At the r²SCAN level, a sheet of Bi3SbSe3Te3 (remark: doubtful) shows a conduction band minimum below the vacuum level of 4.82 eV.
According to HSE06@PBE, ZrSi2N4 (I-42d) has a calculated energy gap of 4.20 eV.
At the GGA-PBE level, Ce2BiAlO6 (P4/mmm) shows a magnetic moment per atom of 0.24 μB/atom.
According to vdW-DF-C09, Ga8P5As2Sb (R3m) has a calculated energy gap of 0.00 eV.
At the GGA-PBEsol level, Ga₇AlN₃As₅ (Cm, monoclinic) shows an average of the 4 shortest interatomic distances from the N site of 2.064 Å.
According to GFN1-xTB (tight binding), Pb₂SeTe (P4mm, tetragonal) (uniaxial strain ∥ [001]: -0.5%) (remark: without LO-TO splitting) has a maximum zone-center phonon frequency (no LO-TO splitting) of 148 cm⁻¹.
According to vdW-DF-cx, WVS₃Se (P3m1, trigonal) has a magnetic moment per atom of 0.11 μB/atom.
According to GGA-PBE, sphalerite (ZnS) has an E_form of -0.80 eV/atom. Experimentally, it has a formation enthalpy of -208.2 kJ/mol, or -1.0787 eV/atom (sphalerite, 298 K).
According to r²SCAN, RuCo₃Si₈ (R3̄m, rhombohedral) ((0001) in-plane biaxial strain of -1.2%) has a lattice parameter along the a axis of 3.710 Å, a unit-cell edge length c of 38.90 Å, a crystal density of 5.398 g/cm³, a mean nearest-neighbour (NN) spacing of 2.284 Å, a minimum first-shell coordination distance d_min of Co of 2.237 Å and a first-shell Co bond distance (max.) of 2.308 Å.
At the LDA level, rock-salt RbH (Fm3̄m, cubic) ((001) biaxial strain, ε∥ = -3%, ε⊥ = 0) shows a directionally averaged hole effective mass (harmonic mean) of 0.697 m0, a strain energy of 6.237 meV per atom and a mean biaxial stress (tension positive) of -1.442 GPa.
According to GGA-PBEsol, Nb₃Co₃Ge₂Si (P6̄2m, hexagonal) ((101̄0) in-plane biaxial strain of -2%) has a magnetic moment per atom of 0.11 μB/atom.
At the PBE+D3(BJ) level, PSe (P3̄m1, trigonal) shows a crystal density of 4.737 g/cm³, a mean nearest-neighbour (NN) spacing of 2.511 Å, a lattice parameter along the a axis of 3.589 Å, a unit-cell edge length c of 20.73 Å and an average of the 6 shortest interatomic distances from the P site of 2.626 Å.
According to GGA-PBE, TiNi₄As₂ (P4₂/mnm, tetragonal) has a N(E) within ~0.4 eV of EF of 0.796 states/eV per atom.
According to GGA-PBE, PtSi (Pm3̄m, cubic) has an E_form of -0.21 eV/atom. Experiment gives PtSi (Pnma) a formation enthalpy of -120 kJ/mol, or -0.62 eV/atom (298.15 K).
According to HSE06@PBE, brownmillerite Sr₂In₂O₅ (Ima2, orthorhombic) has a calculated energy gap of 2.29 eV.
According to GGA-PBEsol, LiInSnO₄ (Pmc2₁, orthorhombic) (remark: doubtful) has a directionally averaged hole effective mass (harmonic mean) of 1.911 m0.
According to r²SCAN, beta-CrPO₄ (Cmcm, orthorhombic) (remark: not the ground state) has a lattice parameter along the a axis of 5.169 Å, a b lattice parameter of 7.776 Å, a unit-cell edge length c of 6.146 Å, a crystal density of 3.951 g/cm³ and a mean nearest-neighbour (NN) spacing of 1.599 Å. In experiments on it, a = 5.165, b = 7.75, c = 6.131 Å (on the paper's own axes).
According to PBE+U, Na₃AgNiO₃ (Cc, monoclinic) has a magnetic moment per atom of 0.25 μB/atom.
At the PET-OMAD-S (machine-learned potential) level, Y₂TlP₃ (P6̄m2, hexagonal) (remark: without LO-TO splitting) shows a maximum zone-center phonon frequency (no LO-TO splitting) of 275 cm⁻¹.
At the PBE0@PBE level, Pb₂BiTaO₆ (Amm2, orthorhombic) shows a calculated energy gap of 3.43 eV.
According to LDA, In3PAs2 (C2) (C2 order with 56% unlike pairs) (remark: doubtful: the cell may not be fully relaxed) has a V/N of 26.6 A^3/atom.
At the GGA-PBE level, a sheet of RuNiI6 shows a largest single-site spin moment (m_max) of 0.462 μB.
According to GGA-PBE, Be₁₅Cr₆Pd₈ (I4̄2m, tetragonal) has a lattice parameter along the a axis of 7.700 Å and a unit-cell edge length c of 10.99 Å.
At the GGA-PBEsol level, YScTa₂O₈ (P2, monoclinic) (uniaxial strain ∥ [010]: -0.8%) shows a lattice parameter along the a axis of 4.977 Å, a b lattice parameter of 5.606 Å, a unit-cell edge length c of 5.179 Å, a crystal density of 7.184 g/cm³, a mean nearest-neighbour (NN) spacing of 1.965 Å and a minimum first-shell coordination distance d_min of Y of 2.185 Å.
At the GGA-PBE level, InGaAlN3 (P3m1) (-1.5% biaxial strain in the (11-20) plane) shows a lattice parameter along the a axis of 3.048 Å, a unit-cell edge length c of 7.494 Å, a crystal density of 6.901 g/cm³, a mean nearest-neighbour (NN) spacing of 2.109 Å, a minimum first-shell coordination distance d_min of In of 2.277 Å and a first-shell In bond distance (max.) of 2.286 Å.
According to AM05, ScFeS₃ (Pm3̄m, cubic) (remark: doubtful: it includes the strain energy of another functional's geometry) has an E_form of -0.42 eV/atom.
At the GFN1-xTB (tight binding) level, Mo2SSe3 (P-3m1) (remark: doubtful: it relaxed to a cell whose proportions differ from the given one's by over 8%) shows a calculated energy gap of 0.83 eV.
According to MACE-MPA-0 (machine-learned potential), InGaAl₂O₆ (R3, rhombohedral) (uniaxial strain ∥ [112̄0]: +1.5%) has a strain energy of 1.916 meV per atom and a uniaxial stress σ (positive in tension) of 4.092 GPa.
At the r2SCAN+D3(BJ) level, GaAl₂As₂P (Cm, monoclinic) (uniaxial strain ∥ [100]: +3.6%) shows a V/N of 22.2 A^3/atom.
According to GGA-PBEsol, Sr₂N (R3̄m, rhombohedral) (uniaxial strain ∥ [0001]: +0.8%) (remark: without LO-TO splitting) has a maximum zone-center phonon frequency (no LO-TO splitting) of 359 cm⁻¹.
At the GGA-PBEsol level, LaSc2S4Br (P4/mmm) (+1.5% shear strain between [001] and [100]) shows an electron band mass of 0.72 m0.
At the SCAN level, PdIrGe (P4/nmm, tetragonal) shows a calculated energy gap of 0.00 eV.